DFT results

Calculations on Ca$_3$Fe$_2$O$_5$Br$_2$ (Cmmm) with r²SCAN+rVV10 yield a net magnetic moment μ of 0.00 μ_B/atom.

With DFT-r2SCAN, we obtain for Ba$_2$SnWO$_6$ (Fm$\bar{3}$m) a net magnetic moment μ of 0.00 μ_B/atom.

With DFT-r2SCAN, we obtain for Zr$_6$CoTl$_2$ (P$\bar{6}$2m) a net magnetic moment μ of 0.18 μ_B/atom.

Calculations on Au2O(SO4) (Cmme) with r²SCAN+rVV10 yield a net magnetic moment μ of 0.00 μ_B/atom.

With r²SCAN+U, we obtain for monoclinic iron phosphate a volume per atom of 14.0 Å³ per atom. In experiments on FePO4 (P21/c), the volume is 13.69 Å³/atom (295 K, diffraction).

With r²SCAN, by a search for non-collinear orders, we obtain for Mn2Ir (Pnma) a total magnetization from a noncollinear calculation of 0.00 μB per formula unit.

Calculations on TiBe$_3$ (R$\bar{3}$m) with DFT-PBE yield a shear modulus of 108.2 GPa and a modulus of elasticity in tension of 253 GPa.

Calculations on CoO2H (P63/mmc) with DFT-PBE yield a formation energy per atom of -1.04 eV atom⁻¹.